Simulation summary

formula  space group  system  theory  remark  result  experimental value
In2GaAlAs4  I-4  -  r2SCAN0  -  computed minimum direct band gap 2.034 eV  -
SbSeO  I4/mmm  -  r²SCAN  without LO-TO splitting  highest optical phonon frequency at Γ 383 cm-1  -
bcc Mo  -  -3% uniaxial strain along [001]  AM05  -  density of electronic states g(E) within roughly 0.2 eV on either side of the Fermi level 0.631 states/eV per atom; ⟨v_F⟩ 8.024 10⁵ m/s; direction-averaged ω_p 9.004 eV; ω_p (basal plane) 8.945 eV; c-axis Drude plasma frequency 9.120 eV; ρ_0λ averaged over transport directions 5.684 10⁻¹⁶ Ω m²  Mo (Im-3m): product of resistivity and mean free path = 6.2 10⁻¹⁶ Ω m² (film, 295 K, by Fuchs' model, Fuchs-Sondheimer fit of resistivity against thickness); unstrained Mo (Im-3m): plasma energy = 7.46 eV (by Drude fit to optical constants), plasma energy = 7.2 eV (295 K, Drude fit)
Na4PdPtSe4  Cm  -  PBEsol  -  average electron effective mass 0.59 mₑ  -
K2CdSiSe4  I-4  -  PBEsol  -  average electron effective mass 0.26 mₑ  -
SrV2O6  C2/m  -  CHGNet 0.3.0+D3(BJ) (machine-learned potential)  -  atomic volume 13.2 Å³/atom  SrV2O6 (Pnma): volume = 12.49 Å³/atom (diffraction)
LiGaSe2  P-4m2  -  PET-MAD-S 1.6+D3(BJ) (machine-learned potential)  -  K_0 42 GPa  -
Na2SrPbI6  R3  -  r²SCAN  -  frequency of the lowest Γ-point optical mode (negative values denote imaginary frequencies) 33.63 cm-1; one-third of the trace of the high-frequency dielectric tensor 3.807; polarization-averaged long-wavelength refractive index 1.951; signed birefringence (n_ε − n_ω) 0.004  -
ScInS2  R-3m  -  PBEsol  -  atomic volume 21.6 Å³/atom  -
tetragonal SiS2  I-42d  +1.6% biaxial strain in the (001) plane  LDA  -  atomic volume 20.7 Å³/atom  unstrained SiS2 (I-42d): volume = 21.34 Å³/atom (diffraction)
AlSnSe2  I4/mcm  -  TM  -  formation energy from the elements -0.59 eV/atom  -
CaN6  Fddd  -  HSE06  -  computed minimum direct band gap 4.806 eV  -
Ge2Si  P-3m1  +1.5% biaxial strain in the (0001) plane, other dimensions held  r²SCAN  -  mean distance to the closest neighbouring atom 2.430 Å; shortest center-to-vertex distance in the Ge coordination polyhedron 2.415 Å; longest Ge bond length in the first coordination shell 2.461 Å  -
Al3P2As  I-4m2  -0.5% biaxial strain in the (110) plane  PBEsol  doubtful  lattice thermal conductivity κ_L along c at 300 K 30.41 W/(m·K)  -
AgTi4SnC2  P-6m2  -  rev-vdW-DF2  -  computed band gap 0.00 eV  -
Ba2AuN  R3m  -  PBEsol on HSE06 bands + SOC  -  isotropic average of the electron mobility at T = 300 K 117.2 cm²/(V s); 300 K electron mobility parallel to the basal plane 138.7 cm²/(V s); μ_e along c at 300 K 74.27 cm²/(V s); isotropically averaged hole mobility (T = 300 K) 11.95 cm²/(V s); 300 K ab-plane hole mobility μ_h 12.08 cm²/(V s); μ_h,c (300 K) 11.70 cm²/(V s)  -
Mg2SnPbS2Se2  Cm  -  PET-OMAD-S+D3(BJ) (machine-learned potential)  -  Hill-averaged shear modulus G_H 31.70 GPa; aggregate Young's modulus Y (VRH) 81.54 GPa; ω_max(Γ) of the simulation cell 265.4 cm-1; energy of mixing ΔE_mix (reference states: MgPbSSe and MgSnSSe, both in space group C2/m) -0.316 meV per atom; isotropic Poisson ratio (VRH) 0.286; longitudinal sound speed in the polycrystalline material 4.290 km/s  -
RbNaSb2S4  C2  -  SG4  -  formation energy from the elements -0.62 eV/atom  -
Sn5Si2C  P3m1  at 8 GPa  r²SCAN  -  density of electronic states g(E) within roughly 0.2 eV on either side of the Fermi level 0.191 states/eV per atom  -
Hf3Ir6Zn2Ga  Immm  -  PBEsol  -  elastic Debye temperature θ_D 290.5 K  -
AlCu  P6/mmm  +2.4% uniaxial strain along [1-100]  PBEsol  doubtful: the k-mesh, or the interpolation on it, may be too coarse; without LO-TO splitting  highest optical phonon frequency at Γ 358 cm-1  -
ferroelectric LiNbO3  R3c  -1.2% uniaxial strain along [0001]  HSE06  -  computed minimum direct band gap 5.128 eV  unstrained LiNbO3 (R3c): smallest direct gap = 4.12 eV (optical absorption)
K2CaPbBr6  R3  -  PBEsol  -  elastic Debye temperature θ_D 134.0 K  -
WCu2In  P4/mmm  -  PET-MAD-S 1.6 (machine-learned potential)  without LO-TO splitting  highest optical phonon frequency at Γ 200 cm-1  -